Computed values

Sc4Te3Se (Fm-3m) | WC | electronic DOS in a window of about ±0.4 eV centered on the Fermi energy: 0.772 states/eV per atom
SrNiCoSn2 (P4/nmm), -1% biaxial strain in the (001) plane | DFT-r2SCAN | lattice strain perpendicular to the (001) planes: 1.336 %
Y3NbO7 (Pnma) | DFT-HSE06 | atomic volume: 13.2 Å³/atom
BaZnBiSb (I4/mmm) | PET-OMat-S (machine-learned potential) | lowest zone-center optical phonon frequency (negative if imaginary): -66.70 cm⁻¹
Co3Cu (P-6m2) | MEAM (force field) | atomic volume: 11.3 Å³/atom
CoIn2GeO6 (R3) | CHGNet 0.3.0 (machine-learned potential) (remark: without LO-TO splitting) | highest optical phonon frequency at Γ: 536 cm⁻¹
Au3Ni4In2 (C2/m) | SevenNet-l3i5 (machine-learned potential) (remark: without LO-TO splitting) | highest optical phonon frequency at Γ: 206 cm⁻¹
W (wolfram) | MS-B86bl | atomic volume: 15.8 Å³/atom [lab value: volume 15.85 Å³/atom (diffraction)]
C2F3N (P2_1/c), at 1.5 GPa | r2SCAN+D3(BJ) (remark: doubtful) | orientationally averaged effective hole mass (harmonic average): 5.557 mₑ
BaSrGe4O6 (Amm2) | TASK | me*: 0.36 mₑ
La2AlSi2 (Immm) | LDA (VWN) | electronic DOS in a window of about ±0.2 eV centered on the Fermi energy: 0.771 states/eV per atom
stannite BeCu2SnSe4 (I-42m), on the lattice of BeCu2GeSe4 | DFT-HSE06 | computed direct band gap: 0.748 eV
Hg5ZnSe5Te (P3) | PET-OMat-S (machine-learned potential) | E_form: -0.26 eV per atom
PbZrO3 (lead(II) zirconate) (Pbam), +3% biaxial strain in the (001) plane, other dimensions held | GW (G0W0 from r2SCAN) | computed bandgap energy: 3.48 eV
PbSn2Mg2Te5 (I4mm) | DFT-HSE06 | computed bandgap energy: 0.64 eV
SrPbSe2 (P4/mmm) | DFT-r2SCAN | me*: 0.17 mₑ
Mg2Ni10As3P (C2), +3% biaxial strain in the (010) plane | WC | electronic DOS in a window of about ±0.4 eV centered on the Fermi energy: 0.665 states/eV per atom
Hf2CAs (P63/mmc), -2% biaxial strain in the (0001) plane | DFT-HSE06 | electronic DOS in a window of about ±0.2 eV centered on the Fermi energy: 0.420 states/eV per atom | elastic strain energy: 13.03 meV per atom | average in-plane stress (tensile positive): -6.158 GPa
C6H14N4O4Se2 (P-1) | HSE06+D3(BJ) (remark: doubtful) | me*: 3.86 mₑ
VAu2 (Cmcm), -1.5% biaxial strain in the (001) plane | DFT-HSE06 | magnetization M: 0.00 μB/atom
C12H14Ru (P2_12_12_1), at 1.5 GPa | HISS | computed direct band gap: 4.383 eV
LaIrCu (Imma) | DFT (LDA) | electronic DOS in a window of about ±0.2 eV centered on the Fermi energy: 0.472 states/eV per atom
Zr4N4BrClI2 (Aem2) | r2SCAN+D3(BJ) | me*: 0.49 mₑ
ZrHfSe2Te2 (P2/m), +3% uniaxial strain along [100] | rev-vdW-DF2 | atomic volume: 29.2 Å³/atom